Calculated properties

| formula | symmetry | case | measured | theory | remark | result |
|---|---|---|---|---|---|---|
| RbBe2BO3F2 | R32 | -2.4% biaxial strain in the (0001) plane | - | PBEsol | - | mean electron effective mass 0.55 m_e |
| MgZnO2 | P3m1 | - | MgZnO2 (alloy, P63mc): band gap 4.5 eV (film) | GW (G0W0@PBE) | - | calculated band gap 3.40 eV |
| Ca3SnI8 | P3m1 | -0.5% biaxial strain in the (0001) plane | - | LDA | - | mean electron effective mass 0.36 m_e |
| rock-salt rubidium chloride | Fm-3m | - | band gap 8.2 eV (rocksalt, 80 K, direct, Γ15(3/2)-Γ1 interband threshold, optical absorption) | GW (G0W0@PBE) | - | calculated smallest direct gap 7.862 eV |
| WGeSi | Amm2 | -1% uniaxial strain along [010] | - | AM05 | - | energy relative to the unstrained cell 1.913 meV/atom; uniaxial stress, positive in tension -4.466 GPa |
| trigonal Mg4S3Te | P3m1 | - | - | PBEsol | - | lowest optical phonon at the zone centre (negative if imaginary) 38.65 cm⁻¹; mean electronic relative permittivity 4.638; long-wavelength refractive index (mean over directions) 2.154 |
| W3MoS2Se6 | - | two-dimensional crystal, biaxial strain ε∥ = -3% | - | PBE | doubtful | ionization energy 5.00 eV |
| rhombohedral MoHfC2 | R-3m | - | - | PET-OMat-S (machine-learned potential) | - | volume 11.3 Å³/atom |
| IrPtO4 | P-3m1 | - | - | PBEsol | doubtful: it includes the strain energy of another functional's geometry | formation energy -0.58 eV/atom |
| MgAl | R-3m | -3% uniaxial strain along [1-100] | - | PBEsol | - | density of states within about 0.2 eV of the Fermi level 0.426 states/eV per atom; mean Fermi velocity 11.40 10⁵ m/s; energy relative to the unstrained cell 4.434 meV/atom; uniaxial stress, positive in tension -2.498 GPa |
| rhombohedral SnSiGeC | R3m | - | - | PBE | - | density of states at the Fermi level 0.037 states/eV per atom |
| orthorhombic hafnium germanate | Pmn21 | - | - | LDA+U | - | calculated band gap 1.87 eV |
| rhombohedral GaScSe2Te | R3m | - | - | MACE-MPA-0 (machine-learned potential) | doubtful: it includes the strain energy of another functional's geometry | formation energy -0.88 eV/atom |
| tetragonal LaSmSb2Te2 | P4mm | biaxial ε∥ = -1.5%, (100) plane | - | PBEsol | - | density of states within about 0.2 eV of the Fermi level 1.462 states/eV per atom; spin polarisation near the Fermi level 84.87 %; largest spin moment on one atom 5.315 μB; energy relative to the unstrained cell 3.713 meV/atom; mean in-plane stress, positive in tension -1.353 GPa |
| orthorhombic CoMg3Si2O8 | Pmc21 | - | - | SevenNet-l3i5 (machine-learned potential) | - | volume 10.7 Å³/atom |
| monoclinic AlFeBi2O6 | C2/m | pressurized to 4 GPa | - | PBE+U | doubtful: the result may owe much to the strain of another method's geometry | net magnetic moment 0.50 μB/atom |
| orthorhombic Pb2SbTaO6 | Amm2 | - | - | PBE | - | hole mass (harmonic mean over directions) 0.474 m_e |
| trigonal Mg3SeTe2 | P3m1 | - | - | PET-MAD-S 1.6 (machine-learned potential) | - | bulk modulus 39 GPa |
| gamma-iron(II) orthosilicate | - | biaxial ε∥ = +3%, (001) plane | unstrained Fe2SiO4 (fayalite, Pnma): ordered moment 3.88 μB (for Fe, 10 K, M1 site, canted, neutron diffraction) | PBE | - | density of states within about 0.4 eV of the Fermi level 0.449 states/eV per atom; spin polarisation near the Fermi level -99.86 %; largest spin moment on one atom 3.587 μB; mean in-plane stress, positive in tension 7.348 GPa |
| HfTi3NbN5 | R3m | +1% biaxial strain in the (0001) plane | - | PBE | - | strain normal to the (0001) plane -0.799 % |
| monoclinic FeLi3As2O8 | C2/c | - | - | r2SCAN | - | largest spin moment on one atom 4.160 μB |
| CsCl-type PdLi | Pm-3m | - | volume 13.31 Å³/atom (diffraction) | PBEsol | - | volume 12.7 Å³/atom |
| cubic SnCoCuAg | F-43m | pressurized to 7.5 GPa | - | PBEsol | - | density of states within about 0.2 eV of the Fermi level 0.696 states/eV per atom; mean Fermi velocity 4.778 10⁵ m/s |
| CsCl-type ruthenium monosilicide | - | - | - | PET-OMAD-S (machine-learned potential) | - | shear modulus (Hill average) 113.6 GPa; Young's modulus (Hill average) 295.8 GPa; energy relative to the P213 structure -13.34 meV/atom |
| Sb2SeTe2 | - | two-dimensional crystal, biaxial strain ε∥ = -0.5% | - | SevenNet-l3i5 (machine-learned potential) | - | lowest optical phonon at the zone centre (negative if imaginary) 31.06 cm⁻¹ |
| tetragonal PbSrGe2O6 | P4/mmm | - | - | SevenNet-0 (machine-learned potential) | - | lowest optical phonon at the zone centre (negative if imaginary) -54.46 cm⁻¹ |
| rhombohedral SnMgAs2 | R3m | uniaxial [0001] strain of -4.5% | - | PBEsol | - | volume 26.8 Å³/atom |
| germanium(II) selenide | - | two-dimensional crystal | - | HSE06 | - | ionization energy 4.40 eV |
| KAuBrI | R3m | at 1.5 GPa | - | HSEsol | - | calculated band gap 1.13 eV |
| orthorhombic CuAuLa2Se4 | Pma2 | - | - | MACE-MPA-0 (machine-learned potential) | - | volume 25.2 Å³/atom |
| Chevrel-phase Mo6LiSe8 | - | - | - | PET-MAD-S 1.6 (machine-learned potential) | - | volume 20.9 Å³/atom |
| CsCu2Br3 | Cmcm | - | - | AM05 | - | mean electron effective mass 0.34 m_e |